Computed values

crystal	space group	case	theory	remark	result	lab value
Al5Ta3	P4/mmm, no. 123	-	DFT-PBEsol	-	volumetric mass density 8.775 g/cm³; average nearest-neighbor distance ⟨d_NN⟩ 2.786 Å; a 3.939 Å; c lattice constant 8.264 Å; ⟨d_NN⟩ (Ta site, 12-fold coordination) 2.831 Å	-
cubic F2Sr	Fm-3m, no. 225	-	DFT-PBEsol	doubtful	average lattice thermal conductivity at 300 K 8.870 W/m·K; lattice thermal conductivity (κ_xx + κ_yy + κ_zz)/3 at 300 K with one isotope per element 8.882 W/m·K	thermal conductivity = 9.035 W/(m K) (300 K)
C54-Si2Ti	-	-	BLYP	-	average volume per atom 15.0 Å³ per atom	volume = 14.14 Å³/atom (diffraction)
3R-AlCuO2	-	external pressure of 12 GPa	DFT-PBEsol	-	average volume per atom 9.3 Å³ per atom	AlCuO2 (R-3m) at ambient pressure: volume = 10.04 Å³/atom (diffraction)
L10 AuCu	P4/mmm, no. 123	-	DFT-r2SCAN	-	average volume per atom 14.5 Å³ per atom	volume = 14.39 Å³/atom (diffraction)
OsO2	P42/mnm	at 10 GPa	DFT-PBE	-	average volume per atom 10.5 Å³ per atom	OsO2 (P42/mnm) at ambient pressure: volume = 10.75 Å³/atom (diffraction)
cubic Rb2S	-	-	DFT-PBEsol	-	average volume per atom 37.7 Å³ per atom	volume = 37.31 Å³/atom (diffraction)
Al2GaN3	I4/mmm, no. 139	in the Sc2GaN3 lattice	DFT (LDA)	-	calculated E_g 1.20 eV	Al2GaN3 (alloy, P63mc): band gap = 4.87 eV (film, optical transmittance and reflectance)
zinc-blende BeS	F-43m	-	DFT-PBEsol	-	bulk modulus K 97 GPa	bulk modulus = 105 GPa
beta-Li3N	P63/mmc	+3% uniaxial strain along [1-100]	DFT-PBEsol	-	VRH shear modulus G 42.14 GPa; VRH-averaged elastic modulus E 102.8 GPa; ΔE vs. the undeformed cell 2.060 meV per atom; uniaxial stress (+ tensile, − compressive) 2.358 GPa; Poisson's ratio (Hill) 0.220	-
wurtzite AlN	P63mc	-	DFT-PBEsol	-	elastic modulus C13 107.2 GPa; elastic modulus C33 357.3 GPa; elastic modulus C44 110.8 GPa; Poisson's ratio (Hill) 0.253; H_V (empirical estimate) 18.01 GPa; polycrystalline longitudinal sound velocity 10.54 km s⁻¹	C13 = 99 GPa, C33 = 387.6 GPa (wurtzite), C44 = 118 GPa (hexagonal, single crystal, 298 K), Poisson's ratio = 0.26, microindentation hardness = 12 GPa (hexagonal), longitudinal speed of sound = 10400 m/s (single crystal, thickness extensional mode)
α-Ge	-	-	DFT-PBEsol	-	average volume per atom 22.8 Å³ per atom	volume = 22.64 Å³/atom (298 K, diffraction)
LaTe	P6_3/mmc, no. 194	-	DFT-r2SCAN	-	phonon contribution to the basal-plane electrical resistivity at 300 K 58.94 μΩ cm; phonon-limited electrical resistivity ρ_c at 300 K 25.09 μΩ cm; dimensionless electron–phonon coupling λ_el-ph 0.283; mean free path of electrons at 300 K 6.729 nm	LaTe (NaCl type, Fm-3m): resistivity = 50 μΩ cm
Hf3NbC4	Pm-3m	-	DFT-PBEsol	-	VRH shear modulus G 206.5 GPa; VRH-averaged elastic modulus E 494.8 GPa; Γ-point frequency of the computational cell's topmost phonon branch 598.6 1/cm; energy relative to the composition-weighted average of HfC and NbC in their Fm-3m forms -9.225 meV per atom; Poisson's ratio (Hill) 0.198; polycrystalline longitudinal sound velocity 6.808 km s⁻¹	-
L1₁-ordered CuPt	-	-	revPBE	-	calculated E_g 0.00 eV	-
AlB2-type NbB2	P6/mmm	at 8 GPa	DFT-PBEsol	-	a 3.071 Å; c lattice constant 3.257 Å; volumetric mass density 7.149 g/cm³; average nearest-neighbor distance ⟨d_NN⟩ 1.984 Å; shortest Nb nearest-neighbour distance 2.407 Å; maximum distance from Nb to its first-shell neighbors 2.407 Å	NbB2 (AlB2 type, P6/mmm) at ambient pressure: a = 3.086, c = 3.318 Å; NbB2 (P6/mmm) at ambient pressure: density = 6.9 g/cm³